Calculations on a (010) slab of TaW (space group No. 65) (t$_{film}$ = 11.6 Å) with DFT (r2SCAN) yield a work function Φ of 4.9 eV.
With DFT-PBE, we obtain for a (11$\bar{2}$0) slab of PtSeTe (space group No. 156) (t$_{film}$ = 7.9 Å) a work function Φ of 4.9 eV.
Calculations on the (11-20) surface of PtAu (space group P-6m2) (7.0 Å film) with DFT-PBEsol yield a work function Φ of 5.2 eV.
Calculations on the (111) surface of K (space group Im-3m) (16.6 Å film) with DFT (r2SCAN) yield a work function Φ of 2.2 eV. Experimentally, K (A2 (bcc), Im-3m) has a work function of 2.25 eV (photoelectric).
Calculations on a (100) slab of NbWSi$_4$ (space group No. 12) (t$_{film}$ = 8.0 Å) with DFT-PBE yield a work function Φ of 4.3 eV.
Calculations on a (010) slab of NbWMo$_2$ (space group No. 35) (t$_{film}$ = 6.8 Å) with WC yield a work function Φ of 4.5 eV.
With PBE+D3(BJ), we obtain for a sheet of GeSSe (space group P3m1) (2 layers) (remark: doubtful) a work function Φ of 6.0 eV.
With DFT-PBEsol, we obtain for a (100) slab of Ga$_5$NP$_3$As (space group No. 44) (t$_{film}$ = 5.6 Å) a work function Φ of 5.0 eV.
With DFT-PBE, we obtain for a (11$\bar{2}$0) slab of hexagonal close-packed ruthenium (t$_{film}$ = 8.2 Å) a work function Φ of 4.4 eV. In the lab, Ru (hcp, P63/mmc) shows a work function of 4.71 eV (298 K).
With DFT (r2SCAN), we obtain for a (001) slab of AuGa (space group No. 62) (t$_{film}$ = 6.3 Å) a work function Φ of 4.2 eV.
With DFT-PBEsol, we obtain for Cl substituting for Se in a sheet of Al2TeSe (1 in 9) (remark: doubtful) a work function Φ of 3.9 eV.
Calculations on a (001) slab of Co$_2$Cu$_2$Al (space group No. 139) (t$_{film}$ = 21.9 Å) with DFT-PBE yield a work function Φ of 4.5 eV.
Calculations on a (110) slab of fcc rhodium (t$_{film}$ = 5.3 Å) with DFT-PBEsol yield a work function Φ of 4.8 eV. In experiments on the (110) surface of Rh (Fm-3m), the work function is 4.8 eV ((110) face).
Calculations on a (001) film of Nb3Au2 (about 8 Å thick, with Cd for the outermost Au) with DFT-PBEsol yield a work function Φ of 4.2 eV.
Calculations on a (11$\bar{2}$0) slab of LaY (space group No. 160) (t$_{film}$ = 5.5 Å) with rev-vdW-DF2 yield a work function Φ of 3.0 eV.
With DFT-PBEsol, we obtain for a (110)-oriented slab of gallium nitride (ca. 8 Å thick, outermost gallium exchanged for indium) a work function Φ of 4.7 eV.